{"formula": "C2H5N11O2", "sg": "P-1", "case": "pressurized to 4.5 GPa", "expt.": "C2H5N11O2 (P-1) at ambient pressure: volume 10.44 Å³/atom (153 K, diffraction)", "xc": "HSE06+D3", "atomic volume [A^3/atom]": 8.8}
{"formula": "AsOF", "sg": "P2_1", "case": "under biaxial strain of +1% in the (010) plane, other dimensions fixed", "xc": "HSE06+D3(BJ)", "calculated minimum vertical band gap [eV]": 5.671}
{"formula": "NbV3CN3", "sg": "P3m1", "xc": "r2SCAN", "crystal density [g/cm³]": 6.508, "nearest-neighbor distance averaged over all atoms [Å]": 2.105, "unit-cell parameter a [Å]": 2.880, "unit-cell edge length c [Å]": 10.65, "average distance from the V site to its 6 nearest neighbors [Å]": 2.099}
{"formula": "Nb2Fe7", "sg": "Fmmm", "xc": "PET-OMat-S (machine-learned potential)", "compression modulus [GPa]": 153}
{"formula": "Ba2AgAuIn", "sg": "Pmmn", "xc": "r2SCAN", "crystal density [g/cm³]": 7.404, "nearest-neighbor distance averaged over all atoms [Å]": 3.143, "unit-cell parameter a [Å]": 4.833, "lattice parameter b [Å]": 9.860, "unit-cell edge length c [Å]": 6.536}
{"formula": "TlCu2BiCl6", "sg": "R-3", "xc": "PBEsol", "remark": "doubtful", "me* [m0]": 0.51}
{"formula": "LiP3O8", "sg": "C2/m", "xc": "SevenNet-0 (machine-learned potential)", "E_form [eV/atom]": -2.03}
{"formula": "BaIrRhO6", "sg": "P-31m", "xc": "SOGGA", "density of states within about 0.4 eV of the Fermi energy [states/eV per atom]": 0.637, "spin polarization ratio near the Fermi energy [%]": -0.33, "maximum spin magnetic moment on a single atom [Bohr magnetons]": 0.049}
{"formula": "CAl4Cl6O", "sg": "R3m", "case": "pressurized to 1 GPa", "xc": "GW (G0W0 from HSE06)", "calculated band gap [eV]": 4.63}
{"formula": "NbNi", "sg": "Pmma", "case": "-1.2% [001] uniaxial strain", "xc": "r2SCAN", "unit-cell parameter a [Å]": 4.389, "lattice parameter b [Å]": 2.710, "unit-cell edge length c [Å]": 4.706, "crystal density [g/cm³]": 8.995, "nearest-neighbor distance averaged over all atoms [Å]": 2.605, "shortest bond length from Ni to its first coordination sphere [Å]": 2.605}
{"formula": "C2H9N4O4As", "sg": "Cc", "case": "at 1.5 GPa", "xc": "r²SCAN+D3(BJ)", "remark": "doubtful: two programs disagree under rVV10", "lattice parameter b [Å]": 6.502, "unit-cell edge length c [Å]": 15.88, "relative volume change [%]": -6.846}
{"formula": "CaLa2Nb2O9", "sg": "I4/mmm", "xc": "HSE06", "calculated band gap [eV]": 2.98}